crystal	space group	functional	remark	result	lab value
SrCaNi2H6	Fm-3m	r2SCAN	-	density 4.54 g/cm³; energy above competing phases 23 meV/atom; cohesive energy 3.20 eV/atom; states at Fermi level 0.19 per eV per atom	-
ZrCoIn(11-21)	P-62m	r2SCAN	-	surface energy 1.56 J/m2	-
BeCN2	I-4m2	r²SCANh	without LO-TO splitting	top optical phonon 2171 cm-1	-
BaCaN4(010)	C2/m	LDA	-	work function 2.32 eV	-
NbGaAl4	P6322	r2SCAN	-	energy of formation -0.20 eV/atom	-
Bi2GeTe4	R-3m	r²SCAN+rVV10	-	volume 32.5 Å³/atom	volume 29.61 Å³/atom (diffraction)
CuRuSe4	P21/c	r2SCAN	-	shear modulus 58 GPa; Young's modulus 147 GPa	-
Nb8Re2O7	P4/mmm	r2SCAN	-	net moment 0.00 μB/atom	-